| Compound | Space group | Case | Method | Remark | Result | measured |
|---|---|---|---|---|---|---|
| Sc4CNO2 | I4/mmm | neutral O vacancy, 40-atom cell, from the pure elements | hybrid DFT (HSE06) | doubtful: it includes the strain energy of another functional's geometry | defect formation energy 6.65 eV | - |
| Zn₂MgO₃ | C222₁, #20 | Cu(Mg) defect, 1 out of 8 | GW (G₀W₀@HSE06) | - | theoretical widest gap near the Fermi level 3.473 eV; theoretical gap between filled and empty levels 3.473 eV | Zn2MgO3 (alloy, P63mc): band gap 3.99 eV (film, optical transmission) |
| Ti₄CO₅ | P1̄, #2 | neutral V(O) defect (site 3 of 3), simulation box of 30 atoms | GFN1-xTB (tight binding) | - | density of states within about 0.4 eV of the Fermi level 1.381 states/eV per atom | - |
| Ta₃Ti₅N₄ | P4mm, #99 | W(Ti) defect (site 1 of 5), 1 out of 20 | DFT (r2SCAN) | - | substitution energy 0.33 eV | - |
| Sn₂In₆Au₇ | R3, #146 | Ge(Sn) defect (10-fold site), 1 out of 4 | hybrid DFT (HSE06) | - | substitution energy 0.10 eV | - |
| ZnCd₂S₂Te | Imm2, #44 | (100) surface, 4.1 Å thick | DFT (r2SCAN) | - | electron affinity 3.41 eV | - |
| Al₉Ni₂Co₄ | R3, #146 | - | DFT (r2SCAN) | - | energy of formation -0.48 eV per atom | - |
| MoTa₂ | I4/mmm, #139 | (110) surface, 11.3 Å thick | DFT (r2SCAN) | - | mean distance to the nearest neighbour 2.717 Å; distance between the film's outermost nuclei 9.063 Å; shortest distance between two atoms 2.663 Å | - |
| Zr2TiN2 | C2/m | - | DFT-PBEsol | - | reflectance at 589 nm 50.17 %; refractive index at 589 nm 2.898; extinction coefficient at 589 nm 2.841; refractive index at 193 nm 2.069; extinction coefficient at 193 nm 1.881 | - |
| Ni₈Co₂MnFe | P3̄1m, #162 | - | r2SCAN+rVV10 | - | energy of formation -0.04 eV per atom | - |
| AuBO₂ | C2/c, #15 | - | HSE06+BSE | - | refractive index at 589 nm with excitons 2.194 | - |
| Pt₂ScLaGe₂ | P3̄m1, #164 | - | DFT-PBEsol | - | energy of formation -1.13 eV per atom | - |